Computed values

rhombohedral ordered AlAs<sub>0.8</sub>Sb<sub>0.2</sub> (space group R3m, #160), -0.8% uniaxial strain along [0001] by GFN1-xTB (tight binding) -> energy relative to the unstrained cell 0.416 meV/atom, uniaxial stress, positive in tension -0.744 GPa
trigonal AgCuSn<sub>2</sub> (space group P-3m1, #164) by SevenNet-0 (machine-learned potential) -> elastic constant C44 16.97 GPa, Poisson's ratio (Hill average) 0.417, longitudinal speed of sound in a polycrystal 3.155 km/s, transverse speed of sound in a polycrystal 1.190 km/s, elastic Debye temperature 144.3 K
chalcopyrite CuInSe2 (space group I-42d) by SevenNet-0 (machine-learned potential) -> volume 25 Å³/atom [measured: volume 24.26 Å³/atom (diffraction)]
tetragonal CsPbBr<sub>2</sub>Cl (space group P4/mmm, #123), +2% biaxial strain in the (110) plane by LDA -> volume 38 Å³/atom
monoclinic ordered HfS<sub>1.25</sub>Te<sub>0.25</sub>Se<sub>0.5</sub> (space group Cm, #8) by optB88-vdW -> volume 24 Å³/atom
Co3V2Si4 (space group P-3m1) by r2SCAN -> density of states within about 0.2 eV of the Fermi level 0.289 states/eV per atom
tetragonal ordered SnSe<sub>0.5</sub>Te<sub>0.5</sub> (space group P4/mmm, #123) by LDA -> calculated band gap 0.0 eV
In5P4As (space group R3m) by LDA -> calculated smallest direct gap 0.392 eV
trigonal Sc<sub>3</sub>InAl<sub>2</sub>N<sub>6</sub> (space group P3m1, #156), at 8 GPa by PBEsol -> lowest optical phonon at the zone centre (negative if imaginary) 99.12 cm⁻¹
HfZr2N3 (space group Immm), +1% biaxial strain in the (100) plane by PBEsol -> calculated band gap 0.0 eV
orthorhombic Ti<sub>2</sub>TaHfSi<sub>4</sub> (space group Pmmm, #47) by PET-MAD-S 1.6 (machine-learned potential) -> lowest optical phonon at the zone centre (negative if imaginary) -88.81 cm⁻¹
rhombohedral B<sub>2</sub>Al<sub>5</sub>As<sub>5</sub>Sb<sub>2</sub> (space group R3m, #160) by PET-OMAD-S (machine-learned potential) (remark: without LO-TO splitting) -> highest zone-center phonon 597 cm-1
trigonal TaSi<sub>2</sub>C<sub>3</sub> (space group P3m1, #156) by PBEsol -> lattice constant a 3.157 Å, lattice constant c 8.046 Å, density 6.530 g/cm³, mean distance to the nearest neighbour 1.931 Å, shortest distance from Si to its first shell of neighbours 1.907 Å, longest distance from Si to its first shell of neighbours 1.933 Å
monoclinic ordered NiSi<sub>0.25</sub>Ge<sub>0.75</sub> (space group Pm, #6) by rSCAN (remark: doubtful: it includes the strain energy of another functional's geometry) -> formation energy -0.3 eV/atom
hafnium trisulfide, free-standing 2D crystal by LDA -> ionization potential 6.1 eV
stishovite (silica) (space group P4<sub>2</sub>/mnm, #136) by LDA (remark: doubtful: it includes the strain energy of another functional's geometry) -> formation energy -3.2 eV/atom [measured: formation enthalpy -874.4 kJ/mol, or -3.0207 eV/atom (stishovite, 298 K)]